We ran rVV10 on thallium bismuth telluride (R3̄m) and found that its length of lattice vector a is 4.617 Å and its cell length c is 23.778 Å. As measured, TlBiTe2 (R-3m) has a = 4.526, c = 23.12 Å (X-ray diffraction).
When cubic cadmium telluride is calculated with r²SCAN+D3, the length of lattice vector a is 6.521 Å. Experimentally, CdTe (F-43m) has a = 6.482 Å (zincblende, 298 K).
We ran HSE06 on NdN (Fm-3m) and found that its length of lattice vector a is 5.145 Å. In the lab, it shows a = 5.15 Å (NaCl type).
When rubidium hexafluorozirconate (P3̄m1) is calculated with PBE0, the length of lattice vector a is 6.210 Å and the cell length c is 4.874 Å. As measured, Rb2ZrF6 (P-3m1) has a = 6.16, c = 4.82 Å (diffraction).
When GdCd₄O₁₀B₃ (Cm) is calculated with r²SCAN+D3, the length of lattice vector a is 7.912 Å, the b-axis length is 15.654 Å, the cell length c is 3.515 Å and the unit cell parameter beta is 100.04 deg.
When cementite-type Pd₃Si is calculated with r²SCAN-L, the length of lattice vector a is 5.888 Å, the b-axis length is 7.593 Å and the cell length c is 5.310 Å. In the lab, Pd3Si (Pnma) shows a = 5.735, b = 7.555, c = 5.26 Å (diffraction, on the paper's own axes).
When scheelite-type BaMoO4 (I41/a) is calculated with optB86b-vdW, the length of lattice vector a is 5.597 Å and the cell length c is 12.741 Å. Experimentally, it has a = 5.57, c = 12.79 Å (H0_4 type).
We ran vdW-DF3-opt2 on In₂SrAs₂ (P6₃/mmc) and found that its length of lattice vector a is 4.262 Å and its cell length c is 18.101 Å. Experiment gives In2SrAs2 (P63/mmc) a = 4.222, c = 18.11 Å (hexagonal EuIn2P2 type, single crystal, 200 K, single-crystal X-ray diffraction).
We ran MS2 on Sn₂LiAs₂ (R3̄m) and found that its length of lattice vector a is 3.995 Å and its cell length c is 25.350 Å.
We ran r²SCAN+rVV10 on hexagonal Laves phase Os₂La and found that its length of lattice vector a is 5.325 Å and its cell length c is 9.267 Å. In experiments on it, a = 5.419, c = 9.083 Å (MgZn2 type (C14)).
When SiP2O7 (Pa-3) is calculated with PBEsol, the length of lattice vector a is 7.690 Å. In experiments on SiP2O7 (Pa-3), a = 7.475 Å (cubic).
When monoclinic perovskite bismuth manganite (C2/c) is calculated with PBE+U, the length of lattice vector a is 9.743 Å, the b-axis length is 5.734 Å, the cell length c is 10.040 Å and the unit cell parameter beta is 111.34 deg. As measured, BiMnO3 (C2/c) has a = 9.552, b = 5.627, c = 9.878 Å (single crystal, 300 K, single-crystal X-ray diffraction, on the paper's own axes).
When Ni₁₃Nd₃B₂ (P6/mmm) is calculated with r²SCAN, the length of lattice vector a is 4.992 Å and the cell length c is 10.827 Å. Experiment gives Ni13Nd3B2 (P6/mmm) a = 5.005, c = 10.904 Å (diffraction).
When β-K2SO4-type thallium selenate is calculated with HSE06 (remark: it relaxed far from the starting structure), the length of lattice vector a is 8.213 Å, the b-axis length is 5.929 Å and the cell length c is 11.656 Å. Experiment gives it a = 7.939, b = 6.084, c = 10.965 Å (diffraction, on the paper's own axes).
We ran optB86b-vdW on Ag5IO6 (R-3c) and found that its length of lattice vector a is 5.891 Å and its cell length c is 32.807 Å. Experimentally, it has a = 5.937, c = 32.147 Å (diffraction).
We ran MS2 on 3R-zirconium dichloride (R3m) and found that its length of lattice vector a is 3.390 Å and its cell length c is 20.929 Å. When it is measured, a = 3.38 Å (3-layer polytype).
We ran HSEsol on paramelaconite (Cu₄O₃) and found that its length of lattice vector a is 5.761 Å and its cell length c is 9.780 Å. In experiments on Cu4O3 (I41/amd), a = 5.84, c = 9.93 Å (paramelaconite, tetragonal).
We ran HSE06 on PrB6 (Pm-3m) and found that its length of lattice vector a is 4.131 Å. Experiment gives it a = 4.121 Å (CaB6 type).
When double perovskite barium gadolinium niobate (I4/m) is calculated with r²SCAN0, the length of lattice vector a is 5.968 Å and the cell length c is 8.522 Å. Experiment gives Ba2GdNbO6 (I4/m) a = 5.999, c = 8.52 Å (diffraction).
When Pb₂RbBr₅ (I4/mcm) is calculated with RPBE, the length of lattice vector a is 8.884 Å and the cell length c is 16.332 Å. As measured, it has a = 8.445, c = 14.593 Å (tetragonal (NH4)Pb2Br5 type, 300 K, synchrotron X-ray powder diffraction).
When orthorhombic LuFeO3 (Pnma) is calculated with rVV10, the length of lattice vector a is 5.644 Å, the b-axis length is 7.624 Å and the cell length c is 5.238 Å. In experiments on it, a = 5.215, b = 5.554, c = 7.564 Å (orthorhombic perovskite, Pbnm setting, powder XRD, on the paper's own axes).
When CsNbB2O6 (Pmn21) is calculated with r²SCANh, the length of lattice vector a is 7.560 Å, the b-axis length is 3.988 Å and the cell length c is 9.746 Å. Experimentally, CsNbB2O6 (Pmn21) has a = 7.527, b = 3.988, c = 9.717 Å (diffraction, on the paper's own axes).
When TiCu₂Rb₂S₄ (P4₂/mcm) is calculated with rVV10, the length of lattice vector a is 5.627 Å and the cell length c is 13.212 Å. In the lab, it shows a = 5.605, c = 13.154 Å (153 K, X-ray diffraction).
We ran r²SCAN+D4 on naquite (iron monosilicide) and found that its length of lattice vector a is 4.391 Å. As measured, it has a = 4.489 Å (cubic).
When Ga4SnS7 (Pc) is calculated with PBE+D3 (remark: D3 may have made this false), the length of lattice vector a is 7.280 Å, the b-axis length is 6.350 Å, the cell length c is 12.426 Å and the unit cell parameter beta is 106.18 deg. As measured, it has a = 7.269, b = 6.361, c = 12.408 Å (293 K, X-ray diffraction, on the paper's own axes).
When CaTa2O6 (Pnma) is calculated with r²SCAN+D4, the length of lattice vector a is 11.073 Å, the b-axis length is 7.491 Å and the cell length c is 5.347 Å. Experimentally, it has a = 11.068, b = 7.505, c = 5.378 Å (diffraction, on the paper's own axes).
When zinc-blende gallium nitride is calculated with LAK, the length of lattice vector a is 4.548 Å. In the lab, it shows a = 4.52 Å (cubic, 300 K).
We ran vdW-DF3-opt2 on PtAs2 (Pa-3) and found that its length of lattice vector a is 6.029 Å. As measured, PtAs2 (Pa-3) has a = 5.975 Å (cubic pyrite, powder X-ray diffraction refinement).
When cubic Laves phase Ir₂Sc is calculated with LDA, the length of lattice vector a is 7.275 Å. In the lab, it shows a = 7.348 Å (C15).
We ran r²SCAN+D4 on Na2Te (Fm-3m) and found that its length of lattice vector a is 7.260 Å. Experimentally, Na2Te (Fm-3m) has a = 7.329 Å (antifluorite).
We ran optB88-vdW on Hf₃Si₂ (P4/mbm) and found that its length of lattice vector a is 7.020 Å and its cell length c is 3.666 Å. Measurements on it find a = 7 Å (U3Si2 type).
When ZnB₁₂O₂₄H₁₀ (P2₁/c) is calculated with r²SCAN, the length of lattice vector a is 11.517 Å, the b-axis length is 8.573 Å, the cell length c is 8.667 Å and the unit cell parameter beta is 102.36 deg.